First-principles data

triclinic C₈H₆N₂O₂Te₄ (P-1, triclinic), -2% equibiaxial strain in (010) | r2SCAN+D3(BJ) | N(E) within ~0.4 eV of E_F: 0.084 states/eV per atom
LaMn7O12 (Im-3) | PBEsol | magnetic moment per atom: 1.4 μB per atom [observed: LaMn7O12 (C2/m): net moment 0.2 μB/atom (a remanent moment, at a low temperature, by magnetisation measurements, on a polycrystal)]